DFT results

When a Br atom (bonded to Al; accepting an H bond from O; one of 2 alike) of intact adsorbed AlBr3 on low-cristobalite SiO₂ (101) facet terminated by single silanols at 4.9/nm² (surface coverage 0.61 nm⁻²) is calculated with r2SCAN ΔSCF on r2SCAN+rVV10 geometries (remark: its lab check passed, but had no case like this), the core-level Br 3d5/2 binding energy (from the vacuum level of the adsorbate-free surface, calibrated to one measured line) is 75.19 eV. We ran r2SCAN on Cu₂HfP₂ (space group P3̄m1) and found that its lattice constant a is 3.781 Å and its lattice constant c is 6.133 Å. Measurements on it find a = 3.799, c = 6.16 Å (powder). We ran harmonic transition-state theory on r2SCAN+rVV10//rev-vdW-DF2 on the reaction Al(CH3CH(CH2)CH3)2* → Al(CH3CH(CH2)CH3)* + CH3CH(CH2)CH3* on Al-terminated γ-TiAl(110) (remark: the same calculation in rev-vdW-DF2 missed its lab check on barriers; no saddle, as the path falls straight to the products; the slab's lower magnetic state isn't used) and found that its log10 of the forward rate constant in s⁻¹ (200 °C) is 12.2, its log10 of the forward rate constant in s⁻¹ (300 °C) is 12.3, its log10 of the forward rate constant in s⁻¹ (400 °C) is 12.3 and its log10 of the backward rate constant in s⁻¹ (300 °C, per site at unit coverages) is 11.2. We ran transition-state theory on rev-vdW-DF2//r2SCAN+rVV10 on the reaction N-H* + HfCl4 → N-HfCl3* + HCl at a full inhibitor layer of CF3COOH (bound by CF3COOH + NH2* → C2O2F3* + NH3; 3.4 per nm²), less one molecule per cell, on amorphous Si₃N₄ film surface with NH₂ and NH site densities of 4.3 and 4.3 nm⁻², respectively (1.16 nm² supercell, gas pressure 10 Pa) (remark: not checked against measurements; its edge-sharing tetrahedra may be unusually reactive; one patch of a glass that a learned potential made; the slab has a lower form; with estimated vibrations) and found that its log10 of the net rate per site in s⁻¹, ignoring competing reactions (150 °C) is -2.1, its log10 of the net rate per site in s⁻¹, ignoring competing reactions (250 °C) is -2.0 and its log10 of the net rate per site in s⁻¹, ignoring competing reactions (350 °C) is -1.9. We ran r2SCAN+rVV10 on single Re adatom on a free-standing pristine GaS monolayer (relaxed adsorption geometry) and found that its Bader charge of Re is 0.38 e, its Hirshfeld moment of Re is 4.62 μB, its net spin moment is 5 μB and its shortest Re-S distance is 2.69 Å. When the reaction Ta-O + HF → Ta-F + H-O of one molecule with one Ta-O bond in Ta₂O₅ glass (at the bond with the most stable TS found) is calculated with rev-vdW-DF2 on r2SCAN+rVV10 geometries (remark: barely checked against measurements; a learned potential made the glass; probably about 0.2 eV too low, to judge by coupled cluster on molecules; the search is unsure in glasses with a metal; the molecule may have easier ways to react; the attacked bond doesn't fully break; includes the molecule's move from another atom, where it may react more easily), the activation barrier (from the molecule's lowest state beside the bond) is 0.04 eV. We ran r2SCAN+rVV10 on an antiparallel bilayer of HfS2 with its upper layer shifted 5/12 of the cell's long diagonal from AbC CbA stacking (under a vertical pressure of 4 GPa, sites lettered from the bottom, anions in capitals, AbC AcB is at 1/3) (remark: not checked against measurements) and found that its energy (enthalpy) relative to AbC AcB stacking is 18.57 meV per unit cell, its interlayer spacing between the facing atomic planes is 2.765 Å and its electrostatic potential step (vacuum above minus below) is 23.4 mV. We ran r2SCAN ΔSCF on HSE06+D3(BJ) geometries on the mean line of the regular Hf atoms inside the amorphous HfO2 in a stack of amorphous HfO₂/monolayer WSe₂ stack (remark: one small model of the interface) and found that its difference of the Hf 4f binding energy from that of gaseous HfF4 (the solid's counted from the valence band maximum of monolayer WSe2, and the gas's from the vacuum level) is -9.08 eV.